With DFT-r2SCAN, we obtain for a (0001) slab of LiNb2Se4 [P-3m1, no. 164] a surface energy per unit area of 0.1 J/m^2. With VASP (PBEsol with hybrid band edges), we obtain for GaAs grown in a hydrogen ambient (10^−1 bar, 550 °C, anion share 0.75) with Be at a doping level of 10^19.25 cm⁻³ and given a post-growth anneal at 550 °C (remark: in holes, at the solubility limit) a base-10 logarithm of the doping limit per cm³ of 19.60. Calculations on BeCo2O4 [P63mc, no. 186] with DFT-HSE06 yield a calculated minimum direct band gap of 3.89 eV. Calculations on GaSb with 20% GaAs, doped with 10^18.2 cm⁻³ Zn, grown at 450 °C with anion share 0.3 with HSE (33% exact exchange) defect energies in mass action yield a base-10 logarithm of the hole concentration per cm³ of 18.20 and a chemical-potential supersaturation of -0.539 eV. With DFT-r2SCAN, we obtain for a H interstitial defect in ReAlSi [I4mm, no. 107] a binding energy of a single interstitial H atom of -1.65 eV, a ΔV_rel(H_i) of 3.4 Å3 and a Δμ_tot of the cell upon incorporation of a single H atom of 0.00 μB. With DFT-PBE, we obtain for CoBe [Pm-3m] a maximum local magnetic moment of 0.40 μB, a J_s of 0.25 T, an absolute value of the spin polarization at E_F of 59 % and an energy of the lowest non-ferromagnetic order relative to the ferromagnetic state of 8.6 meV per magnetic atom. With DFT-r2SCAN, we obtain for Rb2Cu9S6 [C2, no. 5] an atomic volume of 18 Å³/atom. Calculations on 4H-SiC with aluminum doping of 10^19.55 cm⁻³ for a growth temperature of 1900 °C and an anion share of 1 with HSE06 defect energies in mass action yield a base-10 logarithm of the hole concentration per cm³ of 18.36, a common logarithm of the compensating charge per cubic centimetre of 15.68 and a chemical-potential supersaturation of -0.314 eV. Calculations on GaSe, doped with 10^17.4 cm⁻³ Cd, grown at 900 °C with anion share 0.98 and 10^−2.5 bar of hydrogen with our DFT code (r²SCAN) yield a base-10 logarithm of the hole concentration per cm³ of 17.04, a common logarithm of the compensating charge per cubic centimetre of 14.13 and a chemical-potential supersaturation of -0.215 eV. With PBEsol ΔSCF, scaled to measurement, we obtain for LaYF6 [P-6, no. 174] an estimated lowest 4f→5d absorption energy of Ce³⁺ of 5.14 eV. With our DFT code (r²SCAN), we obtain for 10^20.3 cm⁻³ Cd-doped GaSb from growth at 700 °C and anion share 0.8 a base-10 logarithm of the hole concentration per cm³ of 20.30, a log10 of the solubility limit in cm⁻³ of 20.32 and a chemical-potential supersaturation of -0.0111 eV. With DFT (LDA), we obtain for Hf12Ti9Mo4Sn15 [P-31m, no. 162] a total magnetic moment per atom of 0.0 μB per atom.